2H-WSe2 (space group P63/mmc), -3% uniaxial strain along [0001]; GFN1-xTB (tight binding); calculated band gap 0.97 eV; vs lab value: unstrained WSe2 (2H, P63/mmc): band gap 1.2 eV (bulk, indirect)
CrB-type ScSi (space group Cmcm), -3% uniaxial deformation along [010]; AM05; calculated band gap 0.00 eV; vs lab value: unstrained ScSi (Cmcm): band gap 0 eV (metallic, no gap)
monoclinic ZrS₂Br₂ (space group C2/m), +2% (001) biaxial strain, out-of-plane dimension fixed; r2SCAN+D3(BJ)-ATM; calculated band gap 1.69 eV
tetragonal ScZrZn (space group P4/nmm), lattice parameters set to ScZrAl values; HISS; calculated band gap 0.00 eV
monoclinic ZnGePAs (space group Cc); GLLB-SC; calculated band gap 1.31 eV
monoclinic Fe₅Si (space group C2/m); r2SCAN; calculated band gap 0.00 eV
tetragonal CsAgC₂ (space group P4/mmm); GW (G0W0 from HSE06); calculated band gap 4.58 eV
wakefieldite (YVO₄), +1.5% [001] uniaxial strain, lateral dimensions fixed; r2SCAN; calculated band gap 3.25 eV; vs lab value: unstrained YVO4 (zircon, I41/amd): band gap 3.8 eV (single crystal, optical absorption and reflectance)